B2 ZrRu (space group Pm-3m), -1.5% biaxial strain in the (001) plane by WC (remark: without LO-TO splitting) -> highest phonon wavenumber at q = 0 (without LO–TO splitting) 200 cm^-1
hexagonal ZnTe (space group P6₃mc), pressurized to 4.5 GPa by GGA-PBEsol (remark: without LO-TO splitting) -> highest phonon wavenumber at q = 0 (without LO–TO splitting) 206 cm^-1; vs expt.: ZnTe (zinc blende, F-43m) at ambient pressure: highest zone-centre phonon 177 cm⁻¹ (single crystal, 300 K, off-resonance Raman)
KLuS2 (space group R-3m) by GGA-PBEsol (remark: without LO-TO splitting) -> highest phonon wavenumber at q = 0 (without LO–TO splitting) 281 cm^-1; vs expt.: highest zone-centre phonon 287 cm⁻¹ (single crystal, 300 K, Raman)
LaKS₂ (space group R3̄m), +4.5% biaxial strain parallel to (0001) by LDA (remark: without LO-TO splitting) -> highest phonon wavenumber at q = 0 (without LO–TO splitting) 226 cm^-1
3C-SiC (space group F-43m), -1% uniaxial strain along [001] by GGA-PBEsol (remark: without LO-TO splitting) -> highest phonon wavenumber at q = 0 (without LO–TO splitting) 793 cm^-1; vs expt.: unstrained SiC (3C (zinc blende), F-43m): highest zone-centre phonon 797.5 cm⁻¹ (292 K, FTIR reflectance)
wurtzite BeO (space group P63mc), at 3 GPa by GGA-PBEsol (remark: without LO-TO splitting) -> highest phonon wavenumber at q = 0 (without LO–TO splitting) 881 cm^-1; vs expt.: BeO (bromellite, P63mc) at ambient pressure: highest zone-centre phonon 1097 cm⁻¹ (Raman)
AlCuTi (space group I4mm) by GGA-PBEsol (remark: without LO-TO splitting) -> highest phonon wavenumber at q = 0 (without LO–TO splitting) 305 cm^-1
antifluorite Rb2S (space group Fm-3m), at 6 GPa by GGA-PBEsol (remark: without LO-TO splitting) -> highest phonon wavenumber at q = 0 (without LO–TO splitting) 216 cm^-1
Zn₂BeS₂Se (space group P3m1), -1.5% biaxial strain parallel to (0001) by GGA-PBEsol (remark: without LO-TO splitting) -> highest phonon wavenumber at q = 0 (without LO–TO splitting) 582 cm^-1
RbSe₂ (space group I4/mmm) by GGA-PBEsol (remark: without LO-TO splitting) -> highest phonon wavenumber at q = 0 (without LO–TO splitting) 317 cm^-1
NbMoCo6 (space group P-6m2) by r²SCAN (remark: without LO-TO splitting) -> highest phonon wavenumber at q = 0 (without LO–TO splitting) 307 cm^-1
ZrCo₂Si₂ (space group I4/mmm), pressurized to 15 GPa by GGA-PBEsol (remark: without LO-TO splitting) -> highest phonon wavenumber at q = 0 (without LO–TO splitting) 577 cm^-1
Al₂GaPAs₂ (space group I4̄m2) by GGA-PBEsol (remark: without LO-TO splitting) -> highest phonon wavenumber at q = 0 (without LO–TO splitting) 413 cm^-1
Li2PtIn (space group F-43m) by PET-OMAD-S (machine-learned potential) (remark: without LO-TO splitting) -> highest phonon wavenumber at q = 0 (without LO–TO splitting) 379 cm^-1
Os (space group P63/mmc), at 3 GPa by PET-OMAD-S (machine-learned potential) (remark: without LO-TO splitting) -> highest phonon wavenumber at q = 0 (without LO–TO splitting) 227 cm^-1
zincblende AlAs, +2% biaxial strain parallel to (111) by GGA-PBEsol (remark: without LO-TO splitting) -> highest phonon wavenumber at q = 0 (without LO–TO splitting) 347 cm^-1; vs expt.: unstrained AlAs (zinc blende, F-43m): highest zone-centre phonon 363 cm⁻¹ (Raman)
PtLi (space group P6̄m2) by GGA-PBEsol (remark: without LO-TO splitting) -> highest phonon wavenumber at q = 0 (without LO–TO splitting) 436 cm^-1
WGeSi (space group P4/nmm) by PET-OMat-S (machine-learned potential) (remark: without LO-TO splitting) -> highest phonon wavenumber at q = 0 (without LO–TO splitting) 386 cm^-1
fluorite-type LaH₂ (space group Fm3̄m) by r²SCAN (remark: without LO-TO splitting) -> highest phonon wavenumber at q = 0 (without LO–TO splitting) 961 cm^-1
MoZrN (space group P3m1) by GGA-PBEsol (remark: without LO-TO splitting) -> highest phonon wavenumber at q = 0 (without LO–TO splitting) 560 cm^-1
In₂RhLi (space group Fm3̄m) by PET-OMAD-S (machine-learned potential) (remark: without LO-TO splitting) -> highest phonon wavenumber at q = 0 (without LO–TO splitting) 335 cm^-1
W₂Nb (space group I4/mmm) by r²SCAN (remark: without LO-TO splitting) -> highest phonon wavenumber at q = 0 (without LO–TO splitting) 252 cm^-1
AlBNP (space group P3m1) by GGA-PBEsol (remark: without LO-TO splitting) -> highest phonon wavenumber at q = 0 (without LO–TO splitting) 853 cm^-1
B₂NP (space group P3m1), +0.75% biaxial strain parallel to (0001) by GGA-PBEsol (remark: without LO-TO splitting) -> highest phonon wavenumber at q = 0 (without LO–TO splitting) 970 cm^-1